* LaAuO3 (P2_1/m, No. 11): DFT-r2SCAN (remark: without LO-TO splitting) top zone-centre optical mode 627 cm^-1
* olivine-type MgMnGeO4: r2SCAN+U (remark: without LO-TO splitting) top zone-centre optical mode 787 cm^-1
* AgCu2TaSe4 (P-42m, No. 111): r2SCAN+rVV10 (remark: without LO-TO splitting) top zone-centre optical mode 271 cm^-1
* Rb3CrCl6 (R-3c, No. 167): r2SCAN+U+rVV10 (remark: without LO-TO splitting) top zone-centre optical mode 313 cm^-1
* FeCo6Al5 (Cmmm): DFT-r2SCAN (remark: without LO-TO splitting) top zone-centre optical mode 418 cm^-1
* CoAlO3 (R-3, No. 148): r2SCAN+U (remark: without LO-TO splitting) top zone-centre optical mode 749 cm^-1
* Ho3Au3Sb4 (I-43d, No. 220): DFT-r2SCAN (remark: without LO-TO splitting) top zone-centre optical mode 176 cm^-1
* Nd3AgSiSe7 (P6_3, No. 173): r2SCAN+rVV10 (remark: without LO-TO splitting) top zone-centre optical mode 448 cm^-1
* AgCd2AlS4 (I-42m, No. 121): DFT-r2SCAN (remark: without LO-TO splitting) top zone-centre optical mode 428 cm^-1
* YTiO3 (Cc, No. 9): r2SCAN+U (remark: without LO-TO splitting) top zone-centre optical mode 730 cm^-1 [measured: YTiO3 (Pnma): highest zone-centre phonon = 650 cm⁻¹ (single crystal, 80 K, polarized Raman scattering)]
* Ba2CrF6 (Cmce): r2SCAN+U (remark: has imaginary modes; without LO-TO splitting) top zone-centre optical mode 524 cm^-1
* BaSi7N10 (Pc, No. 7): DFT-r2SCAN (remark: without LO-TO splitting) top zone-centre optical mode 1202 cm^-1